Computed values

Within PBEsol, ordered Ge0.875Si0.125 in P3m1 (+3% biaxial (0001) strain at constant perpendicular cell length) (remark: without LO-TO splitting) is found to have an ω_max(Γ) of 373 cm-1. Within rev-vdW-DF2, PbSnO2 in P4mm is found to have a bulk modulus B of 36 GPa. Ge2HfTiO6 in Fm-3m was studied in PBEsol, where its enthalpy of formation equals -2.09 eV/atom. Within PBEsol, RuNbSr2O6 in P4/mbm is found to have a N(E) within ~0.4 eV of EF of 0.283 states/eV per atom, an electron spin polarization in an energy window around EF of -36.85 %, a largest local magnetic moment (spin contribution) of 0.851 Bohr magnetons and an E − E(I4/m ordering) of 30.70 meV per atom. Within mBJ, Sn2CdMgO4 in Pm is found to have a hole effective mass (harmonic mean over directions) of 1.722 mₑ. Within rSCAN, Mg2GeSiN4 in Pc (+2% uniaxial strain along [100]) is found to have a hole effective mass (harmonic mean over directions) of 1.624 mₑ. A 2D form of TaWS2Se2 was studied in LDA, where its N(E) within ~0.2 eV of EF equals 0.550 states/eV per atom. ordered Ge0.125Si0.875 in Amm2 (+1% biaxial (100) strain at constant perpendicular cell length) was studied in GFN1-xTB (tight binding), where its calculated band-gap energy equals 0.24 eV. Ni5PdFeMn in Pmm2 was studied in PET-OMat-S (machine-learned potential) (remark: without LO-TO splitting), where its ω_max(Γ) equals 270 cm-1. Within LDA, a 2D form of bismuth(III) telluride (Bi2Te3) is found to have a calculated band-gap energy of 0.94 eV. Within LDA, MgHF in F-43m (remark: without LO-TO splitting) is found to have an ω_max(Γ) of 1045 cm-1. Within MACE-MPA-0+D3(BJ) (machine-learned potential), Zn2CdMg3O6 in P3m1 is found to have an enthalpy of formation of -2.11 eV/atom. Within r²SCAN+D3(BJ), Se5S in P1 (+2% uniaxial strain parallel to [001]) is found to have a calculated minimum direct energy gap of 1.505 eV. rock-salt AgCl in Fm-3m was studied in r²SCAN, where its melting point equals 469.0 K. Measurements on it find a melting point of 728 K (compiled value). Within HSE06, TiSi5N8 in R-3m is found to have a calculated minimum direct energy gap of 2.268 eV. Within PBE, PF4Cl in P4/nmm (remark: doubtful) is found to have a hole effective mass (harmonic mean over directions) of 4.481 mₑ.